Simulation summary

When Ti2Mo2Co5Ni (space group P4/mmm) is calculated with PBE, the formation energy is -0.1 eV/atom.
We ran PBEsol on rock-salt VC (space group Fm-3m) (-2% biaxial strain in the (001) plane) and found that its density of states within about 0.2 eV of the Fermi level is 0.519 states/eV per atom, its mean Fermi velocity is 4.993 10⁵ m/s, its energy relative to the unstrained cell is 18.88 meV/atom and its mean in-plane stress, positive in tension is -17.95 GPa.
We ran PBE on stishovite (SiO2) and found that its density is 4.133 g/cm³, its mean distance to the nearest neighbour is 1.774 Å, its lattice constant a is 4.236 Å, its lattice constant c is 2.690 Å and its mean distance from the Si site to its 6 nearest neighbours is 1.796 Å. When SiO2 (P42/mnm) is measured, the density is 4.28 g/cm³ (stishovite, calculated from X-ray cell) and a = 4.177, c = 2.666 Å (diffraction).
We ran LDA on AgMo3 (space group Pm-3m) and found that its volume is 15 Å³/atom.
When GeSb2Te4 (space group R-3m) is calculated with PBE, the volume is 31 Å³/atom.
When CsSnI2Br (space group P4/mmm) (+0.8% biaxial strain in the (001) plane) is calculated with PBE (remark: doubtful), the energy relative to the unstrained cell is 0.710 meV/atom.
When Zn3Al2Ge3N8 (space group Cmm2) (+2.25% biaxial strain in the (001) plane) is calculated with PBEsol, the density of states within about 0.4 eV of the Fermi level is 0.020 states/eV per atom, the energy relative to the unstrained cell is 7.519 meV/atom and the mean in-plane stress, positive in tension is 4.827 GPa.
When In3GaTe2Se2 (space group P3m1) (+0.5% biaxial strain in the (0001) plane) is calculated with LDA (remark: doubtful: the gap is so narrow that the bands may be crossed or inverted), the theoretical band gap is 0.0 eV.
When GaAl6Sb7 (space group I-4m2) (-0.5% biaxial strain in the (001) plane) is calculated with PBEsol, the strain normal to the (001) plane is 0.497 %.
When Zn2TiSnO6 (space group R3) (+1% uniaxial strain along [0001]) is calculated with PET-OMat-S+D3(BJ) (machine-learned potential), the volume is 11 Å³/atom.
When SiGeO4 (space group Cmmm) (-0.75% biaxial strain in the (001) plane) is calculated with PBEsol, the lattice constant a is 6.017 Å, the lattice constant b is 6.083 Å, the lattice constant c is 2.797 Å, the density is 5.343 g/cm³, the mean distance to the nearest neighbour is 1.802 Å and the shortest distance from O to its first shell of neighbours is 1.783 Å.
When CdAl2Se2Te2 (space group C2) is calculated with LAK (remark: doubtful), the electron effective mass is 0.27 m_e.
When Au3Bi3In2Sn (space group P3m1) (+3% biaxial strain in the (0001) plane) is calculated with PBE, the strain normal to the (0001) plane is -3.884 %.
We ran PBEsol on MgZn4S4Se (space group R3m) (+3% uniaxial strain along [0001]) and found that its hole mass (harmonic mean over directions) is 0.504 m_e, its energy relative to the unstrained cell is 6.293 meV/atom and its uniaxial stress, positive in tension is 3.334 GPa.
When Si3Ge2Sn (space group P3m1) is calculated with PBEsol, the lattice constant a is 4.032 Å, the lattice constant c is 9.899 Å, the density is 4.150 g/cm³, the mean distance to the nearest neighbour is 2.428 Å, the shortest distance from Si to its first shell of neighbours is 2.396 Å and the longest distance from Si to its first shell of neighbours is 2.596 Å.
When Zr3Si3N8 (space group R3) is calculated with PET-OMat-S+D3(BJ) (machine-learned potential), the volume is 12 Å³/atom.
When SnWS4 (space group P2/m) (at 3 GPa) is calculated with r2SCAN+rVV10, the density of states within about 0.2 eV of the Fermi level is 0.276 states/eV per atom.
When rutile MoO2 is calculated with PBE, the bulk modulus is 233 GPa.
We ran PBE on TiMnGa2 (space group Cmmm) (remark: doubtful: it includes the strain energy of another functional's geometry) and found that its formation energy is -0.3 eV/atom.
We ran MACE-MPA-0 (machine-learned potential) on Ga5BN3P3 (space group Cm) and found that its lowest optical phonon at the zone centre (negative if imaginary) is -377.0 cm⁻¹.
We ran PBE on InGaPAs (space group P3m1) and found that its volume is 25 Å³/atom.
When KBaZrNbO6 (space group F-43m) (+1.6% biaxial strain in the (001) plane) is calculated with SevenNet-0 (machine-learned potential), the volume is 15 Å³/atom.
We ran PET-OMat-S (machine-learned potential) on HfCrN2 (space group P-6m2) (remark: without LO-TO splitting) and found that its highest zone-center phonon is 603 cm-1.
When Nb2WMoS8 (space group Pmm2) (+2% biaxial strain in the (010) plane, other dimensions held) is calculated with PBE+D3(BJ), the theoretical band gap is 0.0 eV.
We ran PET-OMAD-S (machine-learned potential) on Ga2TeSe (space group Fmmm) (+0.5% biaxial strain in the (001) plane) and found that its volume is 25 Å³/atom.
When a 2D sheet of GeSb2S4 (on the lattice of GeSb2Se4) is calculated with LDA (remark: doubtful), the density of states within about 0.2 eV of the Fermi level is 0.147 states/eV per atom.
We ran rev-vdW-DF2 on W4STe7 (space group Cm) and found that its volume is 25 Å³/atom.
We ran revPBE on Ti4O5 (space group I4/m) and found that its density of states within about 0.2 eV of the Fermi level is 0.450 states/eV per atom.
We ran LDA on Mg2TiSiO6 (space group R-3) (R-3 order with 100% unlike pairs) (remark: doubtful: it includes the strain energy of another functional's geometry) and found that its formation energy is -3.2 eV/atom.
When PdBi (space group P6_3/mmc) is calculated with vdW-DF-cx, the volume is 22 Å³/atom. As measured, it has a volume of 22.04 Å³/atom (diffraction).
When Sr2Cu3O4I2 (space group I4/mmm) is calculated with r2SCAN, the spin polarisation near the Fermi level is 16.98 %.
We ran r2SCAN on Mg4S3Te (space group Pm) and found that its electron effective mass is 0.26 m_e.